Computed values

| Crystal | Symmetry | Case | Theory | Remark | Result | expt. |
|---|---|---|---|---|---|---|
| cubic Pb$_{2}$YNbO$_{6}$ | Fm$\bar{3}$m | - | PBE+rVV10L | doubtful: it includes the strain energy of another functional's geometry | formation energy -2.33 eV/atom | - |
| 2H-WTe$_{2}$ | P6$_{3}$/mmc | - | GW (G0W0 from PBE) | - | computed bandgap energy 1.15 eV | WTe2 (1T' monolayer, Pmn21): band gap = 0.06 eV (monolayer, film, doped, ARPES) |
| ZrSiC2 | P63mc | - | DFT (r2SCAN) | - | hole effective mass (harmonic mean over directions) 0.279 m_e | - |
| CuPt-type In$_{0.5}$Ga$_{0.5}$P | - | +1.5% uniaxial strain along [0001] | HSE06@PBE | - | computed bandgap energy 1.39 eV | unstrained In0.5Ga0.5P (CuPt-ordered, R3m): band gap = 1.85 eV (298 K, ordered alloy, smallest gap observed) |
| ScVCl8 | P2 | - | PBE+D3(BJ) | - | ⟨d$_{NN}$⟩ (V site, 6-fold coordination) 2.288 Å | - |
| MnFeRh2 | P4/mmm | - | DFT (PBEsol) | - | density of electronic states g(E) within roughly 0.4 eV on either side of the Fermi level 0.910 states/eV per atom; largest atomic spin magnetic moment 3.289 μB | - |
| trigonal YbMn$_{2}$Sb$_{2}$ | P$\bar{3}$m1 | -2% biaxial strain in the (0001) plane | r²SCAN+rVV10 | - | V/N 24.9 Å³/atom | unstrained YbMn2Sb2 (P-3m1): volume = 26.35 Å³/atom (diffraction) |
| tetragonal PtNiSi | I$\bar{4}$m2 | - | optB88-vdW | - | density of electronic states g(E) within roughly 0.2 eV on either side of the Fermi level 0.500 states/eV per atom; mean magnitude of the group velocity on the Fermi surface 5.827 10⁵ m/s | - |